First-principles data

Compound; Space group; System; Theory; Remark; Result; measured
TiV2O7; Pa-3; (100) surface, on: anion; r²SCAN+U; -; adsorption energy of atomic hydrogen on a surface anion -0.42 eV; -
BaLa3SbTe3; R3m, rhombohedral; -; r²SCAN+rVV10; -; net magnetization 0.00 μ_B/atom; -
K8FeSb7S16; C2, monoclinic; -; DFT-HSE06; -; calculated bandgap 1.86 eV; -
Mg3Si2; P4/mbm, tetragonal; (201) surface plane; DFT-r2SCAN; on (201), nearest to Mg and Si; "ΔE‡_diss from H2(g) (r²SCAN) 0.62 eV; TS energy for H2 bond scission calculated with the r2SCAN meta-GGA 0.62 eV"; -
La3TiSb5; P63/mcm; -; r²SCAN+rVV10; -; atomic volume 27.7 Å³ per atom; -
Pd5Pb3; Pmmn; neutral Pd vacancy; DFT-r2SCAN; -; total magnetic moment change ΔM upon vacancy formation 0.00 Bohr magnetons; -
perovskite CdVO3; Pnma; -; DFT-r2SCAN; the magnetic order is undecided; "maximum local moment m_max 0.84 Bohr magnetons; saturation magnetization 0.22 T; magnitude of the spin polarisation of the Fermi-level density of states 100 %; energy of the lowest non-ferromagnetic order relative to the ferromagnetic state 2 meV per magnetic atom"; -
Cu2Se (copper(I) selenide); P43212, tetragonal; -; DFT-r2SCAN; -; heat of formation -0.10 eV atom⁻¹; Cu2Se (phase not stated): formation enthalpy = -59.4 kJ/mol (298 K)
Ag2CdGeS4; Pc; -; r²SCAN+rVV10; -; net magnetization 0.00 μ_B/atom; -
RaBaAlNbO6; F-43m; -; DFT-HSE06; -; "calculated direct gap Eg^dir 4.51 eV; calculated band gap with SOC 4.35 eV"; -
BaGa12O19; P63mc; (10-10) surface; DFT-r2SCAN; -; surface energy γ 1.67 J/m2; -
Be3Ga2Hf3O12; Ia-3d, cubic; neutral Vac_O; DFT-r2SCAN; -; total magnetic moment change ΔM upon vacancy formation 0.00 Bohr magnetons; -
Pt3Rh6Se16; P-1; -; r²SCAN+rVV10; -; "mass per unit volume 8.30 g/cc; energy relative to competing phases 49 meV/atom; cohesive energy Ec 4.31 eV atom⁻¹; electronic DOS g(EF) 0.43 per eV per atom"; -
Na4CuCl5; C2/m, monoclinic; -; derived from HSE06, and from the study of self-trapping (r²SCAN, with the carrier's self-interaction removed), with any spin-orbit correction; -; calculated band gap (including any spin-orbit correction) minus the self-trapped hole level depth 2.23 eV; -
SbTe3; P-3m1; (10-10) surface; r²SCAN+rVV10; -; WF 4.72 eV; -
SnTa2O6; Pnma; -; DFT-r2SCAN; -; atomic volume 13.6 Å³ per atom; SnTa2O6 (Cc): volume = 12.85 Å³/atom (diffraction)